First-principles data

When copper dioxide (CuO2) (Fd-3m) (at 8 gigapascals) is calculated with DFT (PBE), the V/N is 10.6 Å^3/atom. Experiment gives CuO2 (Fmmm) at ambient pressure a volume of 18.93 Å³/atom (diffraction).
We ran LDA (VWN) on TiTaSiGe (Pmmm) and found that its density of states within about 0.2 eV of the Fermi energy is 0.499 states/eV per atom.
We ran WC on SiGe (P3m1) and found that its calculated energy band gap is 0.30 eV. Measurements on Si0.5Ge0.5 (alloy, amorphous) find an optical gap of 1.45 eV (film, hydrogenated a-Si,Ge:H, about 50 at.% Ge, glow discharge, Tauc plot).
When NbWTi2O8 (Cm) (biaxial ε∥ = +1%, (001) plane) is calculated with r2SCAN+SOC, the density of states within about 0.4 eV of the Fermi energy is 0.153 states/eV per atom.
We ran DFT (PBEsol) on Zr3Sn (Fm-3m) (+4.5% uniaxial strain parallel to [111]) and found that its cell length a is 7.043 Å, its mass per unit volume is 7.477 g/cm^3, its average nearest-neighbor distance is 3.004 Å, its minimum first-shell coordination distance d_min of Sn is 3.024 Å, its longest Sn–neighbour distance in the first coordination sphere is 3.126 Å and its average transverse strain is -1.194 %.
We ran PET-OMat-S (machine-learned potential) on rutile HfO2 (P42/mnm) and found that its single-crystal elastic constant C44 is 103.5 GPa and its Poisson's ratio νH in the Hill approximation is 0.299. When HfO2 (phase not stated) is measured, the Poisson's ratio is 0.25 (bulk value).
When InGaN2 (P3m1) is calculated with DFT (PBEsol), the formation energy per atom is -0.25 eV/atom.
We ran DFT (PBEsol) on ZrNbN2 (P4/mmm) (+2% uniaxial strain along [001], other dimensions held) and found that its average nearest-neighbor distance is 2.231 Å, its minimum first-shell coordination distance d_min of Zr is 2.231 Å and its longest Zr–neighbour distance in the first coordination sphere is 2.280 Å.
When SnSi5 (Imm2) (at 0.5 gigapascals) is calculated with DFT (PBEsol) (remark: without LO-TO splitting), the highest-frequency Γ mode without LO–TO splitting is 500 cm⁻¹.
When calomel (mercury monochloride) (biaxial ε∥ = -2%, (100) plane) is calculated with r2SCAN meta-GGA (remark: doubtful), the reciprocal of the direction-averaged inverse hole effective mass is 1.087 mₑ.
When TaSbO5 (Pm) is calculated with DFT (PBE), the average nearest-neighbor distance at the 6-coordinate Sb site is 1.999 Å.
We ran SCAN on β-antimony sesquioxide (remark: doubtful: it includes the strain energy of another functional's geometry) and found that its formation energy per atom is -1.44 eV/atom. Experiment gives it a formation enthalpy of -1417 kJ/mol for Sb4O6, or -1.469 eV/atom (orthorhombic, single crystal, 298 K).